compound, space group, system, method, remark, result, experiment
D019 SnNi3, -, -, HSE06, -, calculated energy band gap 0.0 eV, "band gap 0 eV (a metal, no gap)"
(110)-oriented monoclinic Ba4TeI4 surface, C2/m, 9.2 Å thick, HSE06, doubtful: this k-mesh is coarse for a metal, valence band maximum below the vacuum level 2.7 eV, -